compound, space group, theory, result, observed
K3NaSn3Se8, P4/nbm, DFT-LDA, cell length a 7.885 Å; c-axis lattice parameter 13.492 Å, -
rock-salt lanthanum monotelluride, -, B3LYP, bulk modulus B 53 GPa, bulk modulus 55 GPa
Sr2SnS3F2, Pnma, HSE06 hybrid DFT, cell length a 5.961 Å; length of lattice vector b 18.965 Å; c-axis lattice parameter 6.006 Å, "a = 5.936, b = 18.842, c = 5.949 Å (diffraction, on the paper's own axes)"
potassium tetracyanocadmate, Fd-3m, RPBE, cell length a 13.376 Å, a = 12.8 Å (spinel)